{"formula": "Y2CuZnAs2O2", "sg": "P-4m2", "case": "+2.4% biaxial strain in the (110) plane", "xc": "MACE-MPA-0 (machine-learned potential)", "remark": "without LO-TO splitting", "highest zone-center phonon frequency [cm⁻¹]": 484}
{"formula": "ordered SrBr0.75Cl1.25", "sg": "Pm", "case": "+5.4% shear strain between [100] and [010]", "xc": "PBEsol", "remark": "without LO-TO splitting", "highest zone-center phonon frequency [cm⁻¹]": 202}
{"formula": "Cs5F4Br", "sg": "C2/m", "xc": "HSE06", "remark": "without LO-TO splitting", "highest zone-center phonon frequency [cm⁻¹]": 193}
{"formula": "orthorhombic Cu2GeSe3", "case": "+0.5% biaxial strain in the (010) plane", "xc": "r2SCAN", "remark": "without LO-TO splitting", "highest zone-center phonon frequency [cm⁻¹]": 269}
{"formula": "PtCu", "sg": "Pm-3m", "xc": "PBEsol", "remark": "without LO-TO splitting", "highest zone-center phonon frequency [cm⁻¹]": 220}
{"formula": "Ba3Ti2O7", "sg": "Fmm2", "case": "-2.25% uniaxial strain along [010], other dimensions held", "xc": "PBEsol", "remark": "without LO-TO splitting", "highest zone-center phonon frequency [cm⁻¹]": 658}
{"formula": "SC16 GaAs", "case": "+2.25% biaxial strain in the (111) plane, other dimensions held", "xc": "GFN1-xTB (tight binding)", "remark": "without LO-TO splitting", "highest zone-center phonon frequency [cm⁻¹]": 224, "experimental value": "unstrained GaAs (F-43m): highest zone-centre phonon 269.1 cm⁻¹ (polycrystal, 295 K, micro-Raman)"}
{"formula": "MgSiN2", "sg": "P3m1", "xc": "r2SCAN", "remark": "without LO-TO splitting", "highest zone-center phonon frequency [cm⁻¹]": 1058, "experimental value": "MgSiN2 (wurtzite-derived orthorhombic, Pna21): highest zone-centre phonon 1026 cm⁻¹ (powder, Raman)"}
{"formula": "ordered Mg0.25Cd0.75Te", "sg": "P-4m2", "case": "on the lattice of MgZn3Te4", "xc": "PET-OMAD-S+D3(BJ) (machine-learned potential)", "remark": "without LO-TO splitting", "highest zone-center phonon frequency [cm⁻¹]": 335}
{"formula": "La2Ir2Zn", "sg": "Immm", "xc": "PET-OMat-S (machine-learned potential)", "remark": "without LO-TO splitting", "highest zone-center phonon frequency [cm⁻¹]": 200}
{"formula": "ScHf3Ti2", "sg": "P-62m", "xc": "MACE-MPA-0 (machine-learned potential)", "remark": "without LO-TO splitting", "highest zone-center phonon frequency [cm⁻¹]": 181}
{"formula": "ordered NaInTe0.5Se1.5", "sg": "C2", "xc": "MACE-MPA-0 (machine-learned potential)", "remark": "without LO-TO splitting", "highest zone-center phonon frequency [cm⁻¹]": 198}
{"formula": "MoNi3", "sg": "I4/mmm", "case": "on the lattice of MoPt3", "xc": "MACE-MPA-0 (machine-learned potential)", "remark": "without LO-TO splitting", "highest zone-center phonon frequency [cm⁻¹]": 132}
{"formula": "ordered Li3AuI0.5Br1.5", "sg": "C2", "xc": "PET-MAD-S 1.6+D3(BJ) (machine-learned potential)", "remark": "without LO-TO splitting", "highest zone-center phonon frequency [cm⁻¹]": 349}
{"formula": "HfTeH2", "sg": "R-3m", "xc": "r2SCAN+D3(BJ)", "remark": "without LO-TO splitting", "highest zone-center phonon frequency [cm⁻¹]": 1295}
{"formula": "Na2Fe2OTe2", "sg": "I4/mmm", "xc": "r2SCAN", "remark": "without LO-TO splitting", "highest zone-center phonon frequency [cm⁻¹]": 305}
{"formula": "Bi2STeCl2", "sg": "P3m1", "xc": "HSE06+D3", "remark": "without LO-TO splitting", "highest zone-center phonon frequency [cm⁻¹]": 252}
{"formula": "InGaB2N4", "sg": "R3m", "xc": "r2SCAN", "remark": "without LO-TO splitting", "highest zone-center phonon frequency [cm⁻¹]": 1187}
{"formula": "NiPtAl2", "sg": "P4/mmm", "case": "+0.8% uniaxial strain along [001]", "xc": "GAM", "remark": "without LO-TO splitting", "highest zone-center phonon frequency [cm⁻¹]": 351}
{"formula": "h-MgO", "case": "at 4 GPa", "xc": "r2SCAN", "remark": "without LO-TO splitting", "highest zone-center phonon frequency [cm⁻¹]": 581, "experimental value": "MgO (rocksalt, Fm-3m) at ambient pressure: highest zone-centre phonon 401 cm⁻¹ (powder, IR absorption)"}
{"formula": "AlB3Sb4", "sg": "R3m", "xc": "PBEsol", "remark": "without LO-TO splitting", "highest zone-center phonon frequency [cm⁻¹]": 589}
{"formula": "LaLi4In", "sg": "Cmmm", "xc": "PBEsol", "remark": "without LO-TO splitting", "highest zone-center phonon frequency [cm⁻¹]": 410}
{"formula": "RuGa2Al6", "sg": "P-62m", "xc": "PBEsol", "remark": "without LO-TO splitting", "highest zone-center phonon frequency [cm⁻¹]": 331}
{"formula": "WAs2", "sg": "P63/mmc", "xc": "HSE06", "remark": "without LO-TO splitting", "highest zone-center phonon frequency [cm⁻¹]": 355}
{"formula": "stannite Cu2ZnSnSe4", "xc": "PET-OMAD-S (machine-learned potential)", "remark": "without LO-TO splitting", "highest zone-center phonon frequency [cm⁻¹]": 222, "experimental value": "Cu2ZnSnSe4 (I-4): highest zone-centre phonon 236 cm⁻¹ (powder, Raman)"}
{"formula": "CaNi3ZnAl", "sg": "P2/m", "case": "-1% uniaxial strain along [100]", "xc": "PBEsol", "remark": "without LO-TO splitting", "highest zone-center phonon frequency [cm⁻¹]": 378}
{"formula": "In3AlP2Sb2", "sg": "P3m1", "case": "on the lattice of Ga3AlP2Sb2", "xc": "PBEsol", "remark": "without LO-TO splitting", "highest zone-center phonon frequency [cm⁻¹]": 488}
{"formula": "ordered ZnGa1.5Al0.5O4", "sg": "R-3m", "case": "-3% biaxial strain in the (0001) plane", "xc": "r2SCAN", "remark": "without LO-TO splitting", "highest zone-center phonon frequency [cm⁻¹]": 767}
{"formula": "WPt2Ni", "sg": "I4/mmm", "xc": "PBEsol", "remark": "without LO-TO splitting", "highest zone-center phonon frequency [cm⁻¹]": 212}
{"formula": "2H-WTe2", "sg": "P63/mmc", "case": "+2.4% biaxial strain in the (0001) plane, other dimensions held", "xc": "rVV10", "remark": "without LO-TO splitting", "highest zone-center phonon frequency [cm⁻¹]": 225}
{"formula": "B2Cl3I3", "sg": "P-6", "xc": "r2SCAN+D3(BJ)", "remark": "without LO-TO splitting", "highest zone-center phonon frequency [cm⁻¹]": 928}
{"formula": "KInS", "sg": "P2_1/m", "case": "+1% biaxial strain in the (001) plane", "xc": "PBEsol", "remark": "without LO-TO splitting", "highest zone-center phonon frequency [cm⁻¹]": 224}